First-principles data

formula  space group  case  theory  remark  result  observed
Pb2SnTiO6  R3m  -  PBEsol  -  minimum optical phonon frequency ω_min at the Γ point (imaginary modes negative) -101.0 1/cm; orientationally averaged electronic relative permittivity εr,∞ 6.759; orientationally averaged refractive index in the long-wavelength limit 2.600; birefringence n∥ − n⊥ relative to the optic axis -0.032  -
Ti-Ta-Al compound TiTaAl₂  P3m1, no. 156  -  PBE  -  density ρ 6.842 g/cc; nearest-neighbor distance averaged over all atoms 2.834 Å; unit-cell parameter a 2.940 Å; c 27.50 Å; average of the 12 shortest interatomic distances from the Ta site 2.911 Å  -
TiZr2SiO8  I-4  -  SevenNet-0 (machine-learned potential)  -  bulk modulus K 197 GPa  -
lithium bismuth oxide (LiBiO₂)  R-3m, no. 166  -  PBE  -  formation energy per atom -1.30 eV/atom  -
lead titanium selenide (PbTiSe₃)  -  free-standing 2D crystal  LDA  -  calculated bandgap 0.00 eV  -
potassium bismuth hafnium oxide (KBiHf₂O₆)  P4/mmm, no. 123  -  LAK  doubtful: it includes the strain energy of another functional's geometry  formation energy per atom -2.94 eV/atom  -
Sn₄C₃Ge  P3m1, no. 156  biaxially strained by +1.5% in the (11-20) plane, cell otherwise fixed  PBEsol  -  DOS within ~0.2 eV of EF 0.267 states/eV per atom; strain-induced change in total energy 5.253 meV atom⁻¹; mean in-plane stress (negative in compression) 3.290 GPa  -
pyrochlore TaAgO₃  -  -  HSE06  -  calculated Eg (direct) 3.174 eV  -
Hf-Ti-Ga compound Hf₃Ti₂Ga₃  P6₃/mcm, no. 193  biaxially strained by +2.4% in the (0001) plane  LDA  -  volume per atom 17.5 Å³ per atom  -
gold oxide (Au₂O₃)  Fdd2, no. 43  +2.4% axial strain in the [001] direction  HSE06@PBE  -  calculated Eg (direct) 2.780 eV  -
yttrium gallium nitride (YGaN₂)  P3m1, no. 156  lattice parameters set to InGaN₂ values  PBE  -  harmonic mean of the directional hole effective masses 1.522 m_0  -
C40 CrSi₂  -  uniaxial strain ∥ [0001]: +2.4%, transverse dimensions constant  PBEsol  -  harmonic mean of the directional hole effective masses 1.105 m_0; strain-induced change in total energy 8.513 meV atom⁻¹; uniaxial tensile stress (negative in compression) 9.447 GPa  unstrained CrSi2 (C40, P6222): hole mass 3.2 m_e (density-of-states)
AlGa₂N₂As  P3m1, no. 156  +3.6% axial strain in the [11-20] direction  PBEsol  -  DOS within ~0.2 eV of EF 0.146 states/eV per atom; strain-induced change in total energy 5.713 meV atom⁻¹; uniaxial tensile stress (negative in compression) 4.053 GPa  -
lanthanum cobalt manganese oxide (La₂CoMnO₆)  Fm-3m, no. 225  -  AM05  doubtful  DOS within ~0.2 eV of EF 0.204 states/eV per atom; spin polarisation in the vicinity of the Fermi level 8.57 %  -
Mg2SbI  P-6m2  at 0.5 GPa  SevenNet-0 (machine-learned potential)  -  volume per atom 28.2 Å³ per atom  -
zinc-blende InP  -  biaxially strained by -4.5% in the (001) plane  GFN1-xTB (tight binding)  -  volume per atom 25.7 Å³ per atom  unstrained InP (F-43m): volume 25.03 Å³/atom (diffraction)